{"compound": "rhombohedral ordered HgSe0.8Te0.2", "space_group": "R3m", "method": "PET-MAD-S 1.6 (machine-learned potential)", "V/N [Å^3/atom]": 30.9}
{"compound": "rhombohedral Sn3CuAg2", "space_group": "R-3c", "method": "DFT-HSE06", "V/N [Å^3/atom]": 21.9}
{"compound": "rhombohedral NbPtNi2Al4", "space_group": "R3m", "method": "DFT-HSE06", "V/N [Å^3/atom]": 13.8}
{"compound": "Nb2V6SiGe3", "space_group": "C2", "method": "DFT-PBEsol", "V/N [Å^3/atom]": 14.4}
{"compound": "Li2FeAlO4", "space_group": "Pmn21", "method": "PET-OMat-S (machine-learned potential)", "V/N [Å^3/atom]": 10.8}
{"compound": "orthorhombic NiPtAgCuGa4", "space_group": "Pmm2", "method": "SevenNet-l3i5 (machine-learned potential)", "V/N [Å^3/atom]": 15.5}
{"compound": "Ba2CuInO3S", "space_group": "P4/nmm", "method": "vdW-DF", "V/N [Å^3/atom]": 19.2}
{"compound": "cubic TaCoCu4", "space_group": "F-43m", "method": "DFT-r2SCAN", "V/N [Å^3/atom]": 12.2}
{"compound": "cubic Nb7Ru", "space_group": "Im-3m", "system": "+4.5% uniaxial strain along [001]", "method": "DFT-HSE06", "V/N [Å^3/atom]": 17.4}
{"compound": "MgLi2SiSe4", "space_group": "I-42m", "method": "OFR2", "V/N [Å^3/atom]": 22.9}
{"compound": "hexagonal Sr3Ca3As4P2", "space_group": "P-62m", "method": "DFT-PBEsol", "V/N [Å^3/atom]": 27.1}
{"compound": "orthorhombic In2Ga3AlAs6", "space_group": "C222", "system": "+3% biaxial strain in the (001) plane", "method": "DFT-HSE06", "V/N [Å^3/atom]": 25.3}
{"compound": "hexagonal TiMoCo6", "space_group": "P-6m2", "system": "-1% biaxial strain in the (0001) plane", "method": "DFT-r2SCAN", "V/N [Å^3/atom]": 11.0}
{"compound": "tetragonal Lu3ZnN", "space_group": "P4/mmm", "method": "SCAN+rVV10", "remark": "doubtful: the cell isn't fully relaxed", "V/N [Å^3/atom]": 18.5}
{"compound": "tetragonal Ru12Al2Ga", "space_group": "I4/m", "method": "PET-OMat-S (machine-learned potential)", "V/N [Å^3/atom]": 13.9}
{"compound": "trigonal Ti5Mo", "space_group": "P-3m1", "method": "r2SCAN+SOC", "V/N [Å^3/atom]": 16.6}
{"compound": "hexagonal NaNbS2", "space_group": "P-6m2", "method": "DFT-HSE06", "V/N [Å^3/atom]": 17.7, "expt.": "NaNbS2 (P63/mmc): volume 17.81 Å³/atom (diffraction)"}
{"compound": "orthorhombic ordered Hf0.2Ti0.8N", "space_group": "Immm", "system": "+1% uniaxial strain along [010]", "method": "GFN1-xTB (tight binding)", "V/N [Å^3/atom]": 9.4}
{"compound": "TiSe", "space_group": "P-6m2", "method": "DFT-PBEsol", "V/N [Å^3/atom]": 16.5, "expt.": "TiSe (P63/mmc): volume 17.06 Å³/atom (diffraction)"}
{"compound": "Ba2LaRuO6", "space_group": "R-3", "system": "+1% uniaxial strain along [0001]", "method": "DFT-r2SCAN", "V/N [Å^3/atom]": 15.7, "expt.": "unstrained Ba2LaRuO6 (P-1): volume 15.59 Å³/atom (diffraction)"}
{"compound": "D022 NbAl3", "method": "DFT-PBEsol", "V/N [Å^3/atom]": 15.7}
{"compound": "orthorhombic AgTiSnS4", "space_group": "Imma", "system": "+1% uniaxial strain along [001]", "method": "DFT-PBEsol", "V/N [Å^3/atom]": 20.7}
{"compound": "tetragonal LaAgSbF", "space_group": "P4/nmm", "method": "DFT-r2SCAN", "V/N [Å^3/atom]": 21.4}
{"compound": "BaCdH4F8", "space_group": "F222", "method": "DFT-r2SCAN", "V/N [Å^3/atom]": 12.3}
{"compound": "orthorhombic Cs2AuAs", "space_group": "Cmcm", "method": "SevenNet-0 (machine-learned potential)", "V/N [Å^3/atom]": 39.1}
{"compound": "tetragonal FeF4", "space_group": "I-42m", "method": "r2SCAN+rVV10", "V/N [Å^3/atom]": 12.4}
{"compound": "monoclinic NbTaW4CN5", "space_group": "Pm", "method": "DFT-r2SCAN", "V/N [Å^3/atom]": 10.4}
{"compound": "rhombohedral Ca2ScBiO6", "space_group": "R-3", "method": "DFT-HSE06", "V/N [Å^3/atom]": 13.2}
{"compound": "trigonal Hf2NbSe3Te3", "space_group": "P3m1", "system": "-1% biaxial strain in the (0001) plane", "method": "rev-vdW-DF2", "V/N [Å^3/atom]": 25.6}
{"compound": "orthorhombic Li2InNiF8", "space_group": "Cmmm", "system": "at 9 GPa", "method": "DFT-HSE06", "V/N [Å^3/atom]": 10.1}
{"compound": "monoclinic ZrSnSSe3", "space_group": "Cm", "system": "-0.8% biaxial strain in the (100) plane", "method": "rVV10", "V/N [Å^3/atom]": 25.9}
{"compound": "orthorhombic ErOF", "space_group": "Cmme", "method": "DFT-PBEsol", "V/N [Å^3/atom]": 11.3}